Calculated properties

[MACE-MPA-0+D3(BJ) (machine-learned potential)] MnBi2Se2Te2 [R3m], -1% (0001) biaxial strain: cell volume per atom = 27.9 Å³/atom
[PET-OMat-S (machine-learned potential)] KLaSn2Se6 [P4/mmm]: cell volume per atom = 30.0 Å³/atom
[PET-OMAD-S+D3(BJ) (machine-learned potential)] AlB5N5P [P3m1], at a pressure of 6 GPa: cell volume per atom = 8.3 Å³/atom
[MACE-MPA-0 (machine-learned potential)] rock-salt HfN [Fm-3m], at 1.5 GPa: cell volume per atom = 11.6 Å³/atom [experimental value: HfN (Fm-3m) at ambient pressure: volume = 11.53 Å³/atom (diffraction)]
[PBE+U] CsGdF4 [Pnma]: cell volume per atom = 17.3 Å³/atom
[PBEsol] zinc-blende SiGe: cell volume per atom = 21.2 Å³/atom
[PET-OMat-S (machine-learned potential)] In4GaPAs4 [I4mm], under uniaxial strain of -4.5% in the [100] direction: cell volume per atom = 22.6 Å³/atom
[LDA] cuprostibite (dicopper antimonide), -1.5% (001) biaxial strain: cell volume per atom = 15.1 Å³/atom [experimental value: unstrained Cu2Sb (P4/nmm): volume = 16.28 Å³/atom (diffraction)]
[rigid-ion Morse (force field)] Al2O3 [Pna21], +2% biaxial strain in the (001) plane: cell volume per atom = 8.9 Å³/atom [experimental value: unstrained Al2O3 (Pna21): volume = 9.03 Å³/atom (diffraction)]
[SevenNet-0 (machine-learned potential)] Ca6ZrO8 [Fm-3m]: cell volume per atom = 14.9 Å³/atom
[PBEsol] Zr2TiGeO8 [Cm], +2% (100) biaxial strain: cell volume per atom = 13.4 Å³/atom
[PET-OMat-S+D3(BJ) (machine-learned potential)] BiTe [P-3m1]: cell volume per atom = 33.9 Å³/atom [experimental value: volume = 33.94 Å³/atom (diffraction)]
[PBE] SrBiCuS3 [Cmcm]: cell volume per atom = 23.0 Å³/atom
[MEAM (force field)] Mg7Li [P-6m2], -1.5% (0001) biaxial strain: cell volume per atom = 22.3 Å³/atom
[PET-OMat-S (machine-learned potential)] Th2Cu [I4/mcm]: cell volume per atom = 25.7 Å³/atom [experimental value: volume = 26.00 Å³/atom (diffraction)]
[SevenNet-0 (machine-learned potential)] LiNbO3 (lithium metaniobate) [C2/m]: cell volume per atom = 12.6 Å³/atom [experimental value: LiNbO3 (R3c): volume = 10.63 Å³/atom (293 K, diffraction)]
[PBEsol] HfZrO4 (hafnium zirconate) [R-3m]: cell volume per atom = 10.7 Å³/atom
[PET-OMat-S+D3(BJ) (machine-learned potential)] Al2SeS [P-6m2]: cell volume per atom = 22.9 Å³/atom
[PBEsol] BaSrTi2O6 (BST 50/50) [P4/mmm], under uniaxial strain of +0.5% in the [001] direction: cell volume per atom = 12.2 Å³/atom
[PET-OMAD-S (machine-learned potential)] Y5Ni2Bi [I4/mcm], +2.4% (001) biaxial strain: cell volume per atom = 24.5 Å³/atom
[r2SCAN] Cu4In3AlO8 [P2/m], at 4 GPa: cell volume per atom = 12.4 Å³/atom
[r2SCAN] EuGe2 (europium digermanide) [P6/mmm]: cell volume per atom = 23.3 Å³/atom
[PET-OMat-S (machine-learned potential)] InGaAlN3 [P3m1], +0.75% (11-20) biaxial strain: cell volume per atom = 10.5 Å³/atom
[CHGNet 0.3.0 (machine-learned potential)] CdZn2S3 [P3m1]: cell volume per atom = 22.2 Å³/atom
[PBE] Li4CaB2O6 [Pnnm]: cell volume per atom = 10.2 Å³/atom
[PBE] Pb3Se2Te [Immm], under uniaxial strain of -2.4% in the [010] direction: cell volume per atom = 31.2 Å³/atom
[PET-MAD-S 1.6 (machine-learned potential)] CaAg3 [I4/mmm]: cell volume per atom = 20.3 Å³/atom
[PBE] Ca4Co3BC4 [C2/m]: cell volume per atom = 16.1 Å³/atom
[MACE-MPA-0 (machine-learned potential)] Si5GeSb8 [Pm], +3% uniaxial strain along [100]: cell volume per atom = 32.8 Å³/atom
[Stillinger-Weber (force field)] CdZnS2 [P3m1], +1.5% biaxial strain in the (0001) plane: cell volume per atom = 22.6 Å³/atom
[SevenNet-l3i5 (machine-learned potential)] LiNbO3-type manganese metastannate, +1% (0001) biaxial strain: cell volume per atom = 12.4 Å³/atom [experimental value: unstrained MnSnO3 (R-3): volume = 12.02 Å³/atom (diffraction)]
[r2SCAN] CSi3 [P3m1], +1.2% biaxial strain in the (0001) plane: cell volume per atom = 15.0 Å³/atom